Computed values

1. GeSc4Te7 (P-3m1): rev-vdW-DF2 atomic volume 29.2 Å3/atom
2. B1 AgCl: HSE06@PBE theoretical E_gap 2.34 eV; vs experiment: band gap = 3.25 eV (NaCl structure, indirect, at low temperature)
3. α-Sn (Fd-3m), +0.75% biaxial strain in the (001) plane: DFT-PBEsol near-Fermi-level density of states (DOS, window half-width ≈ 0.2 eV) 0.076 states/eV per atom, strain energy per atom 0.695 meV atom⁻¹, half-trace of the in-plane stress tensor (compression negative) 0.423 GPa
4. tetragonal TaVSe5 (I4mm): DFT (LDA) atomic volume 35.7 Å3/atom
5. beta-Li3VO4, +1.6% uniaxial strain along [010], other dimensions held: DFT-PBE lowest zone-center optical phonon frequency (negative if imaginary) 140.7 1/cm, one-third of the trace of the high-frequency dielectric tensor 3.157, static refractive index n(0) averaged over directions 1.777
6. rock-salt ZnO: DFT (LDA) theoretical E_gap 0.89 eV; vs experiment: ZnO (wurtzite, P63mc): band gap = 3.38 eV
7. orthorhombic IrNiGeSi (Pmn21): DFT (LDA) ΔEf -0.52 eV/atom
8. AuSn8Sb (C222): DFT-r2SCAN lattice parameter a 6.518 Å, cell length b 12.53 Å, lattice parameter c 6.748 Å, density ρ 7.643 g/cm³, mean nearest-neighbour distance 2.934 Å, shortest bond length from Au to its first coordination sphere 2.889 Å